Calculated properties

## TiVSi2 (Pmm2, orthorhombic), +2.4% biaxial strain in the (010) plane, other dimensions held
r²SCAN results
DOS near EF (about ±0.4 eV): 0.658 states/eV per atom
mean biaxial stress (tension positive): 6.686 GPa

## Al3AsSb2 (P-4m2)
PET-OMat-S (machine-learned potential) results
elastic stiffness constant C44: 39.99 GPa

## alpha-WO3 (P4/nmm, tetragonal)
PBEsol results
B0: 175 GPa
observed: WO3 (P21/c): bulk modulus 27 GPa

## hexagonal La2O3
MACE-MPA-0 (machine-learned potential) results
atomic volume: 17 Å³/atom
observed: La2O3 (Ia-3): volume 18.62 Å³/atom (diffraction)

## HfTiSe2Te2, ultrathin sheet, +2.4% uniaxial strain in its plane, at right angles to a shortest lattice vector
PBE results
lateral strain ε_lat (in-plane): -0.926 %

## Sr3ZrTi2O9 (P4/mmm, tetragonal), +2% biaxial strain in the (110) plane, other dimensions held
PBEsol results
remark: doubtful
direction-averaged hole mass mh (harmonic mean): 1.742 mₑ

## ScZnAlO4 (R3m, rhombohedral), -3% biaxial strain in the (0001) plane
PET-MAD-S 1.6 (machine-learned potential) results
atomic volume: 10 Å³/atom

## Sn2SSe (R-3m)
r2SCAN+rVV10 results
remark: without LO-TO splitting
highest Γ-point phonon frequency: 183 cm⁻¹

## AuNiSn2 (P-6m2), -2.4% biaxial strain in the (0001) plane
MACE-MPA-0 (machine-learned potential) results
strain energy per atom: 8.989 meV atom⁻¹
mean biaxial stress (tension positive): -2.785 GPa

## Cd4HfSnO8 (P2/m, monoclinic), +1% biaxial strain in the (010) plane, other dimensions held
PBE results
avg. NN distance rNN: 2.163 angstrom
minimum distance from Cd to its nearest neighbors: 2.273 angstrom
d_max from Cd to its first coordination shell: 2.757 angstrom

## PbSnSSe (R3m, rhombohedral), at 3 GPa
r²SCAN results
atomic volume: 25 Å³/atom

## 3C-SiC, -1% biaxial strain in the (001) plane
PBE results
strain energy per atom: 2.894 meV atom⁻¹
mean biaxial stress (tension positive): -4.413 GPa

## Ba2Co2CrF12 (P-1, triclinic)
r²SCAN results
maximum local spin moment: 3.010 μB

## wurtzite LiBr (P63mc, hexagonal), -3% uniaxial strain along [1-100]
PBEsol results
remark: without LO-TO splitting
highest Γ-point phonon frequency: 340 cm⁻¹
observed: LiBr (Fm-3m): highest zone-centre phonon 170 cm⁻¹ (film, far-infrared transmission)

## zinc-blende CdTe (F-43m)
GW (G₀W₀@PBE) results
theoretical Eg^dir: 1.320 eV
observed: band gap 1.44 eV (cubic, direct)

## CdSeMoO6, ultrathin sheet, +3% biaxial strain in its plane
PBEsol results
direction-averaged hole mass mh (harmonic mean): 2.292 mₑ
strain energy per atom: 8.402 meV atom⁻¹
average in-plane stress σ2D (+ tensile, − compressive): 3.552 N/m

## 1T-SnSSe, +3.6% uniaxial strain along [11-20]
r2SCAN+D3(BJ) results
theoretical Eg^dir: 1.519 eV

## Li2PNbS6 (R3, rhombohedral), +2% uniaxial strain along [1-100]
PBE+D3(BJ) results
strain energy per atom: 1.095 meV atom⁻¹
uniaxial stress (+ tensile, − compressive): 1.011 GPa

## MoTi2VO8 (Cmm2, orthorhombic)
PBEsol results
net magnetic moment μ: 0.2 Bohr magnetons per atom

## tetrataenite (NiFe)
LDA results
DOS near EF (about ±0.2 eV): 0.658 states/eV per atom
avg. Fermi velocity vF: 4.354 10⁵ m/s
spin polarization near the Fermi level: -43.64 %
maximum local spin moment: 2.580 μB
observed: Fe0.5Ni0.5 (alloy, Fm-3m): ordered moment 2.6 μB (for Fe, neutron diffraction and magnetometry)

## double perovskite Sr2GaTaO6 (Fm-3m, cubic), +2% biaxial strain in the (110) plane
HSE06@PBE results
theoretical Eg: 5.7 eV

## spinel Na2MoO4, -0.5% uniaxial strain along [001]
r²SCAN results
remark: without LO-TO splitting
highest Γ-point phonon frequency: 911 cm⁻¹
observed: unstrained Na2MoO4 (cubic spinel, Fd-3m): highest zone-centre phonon 888 cm⁻¹ (powder, 300 K, Raman spectroscopy)

## Nb3MoO8 (Cmmm, orthorhombic), -3% biaxial strain in the (100) plane, other dimensions held
WC results
net magnetic moment μ: 0.2 Bohr magnetons per atom

## Mg4TeSe3 (R3m), -2% biaxial strain in the (0001) plane
SevenNet-0 (machine-learned potential) results
atomic volume: 28 Å³/atom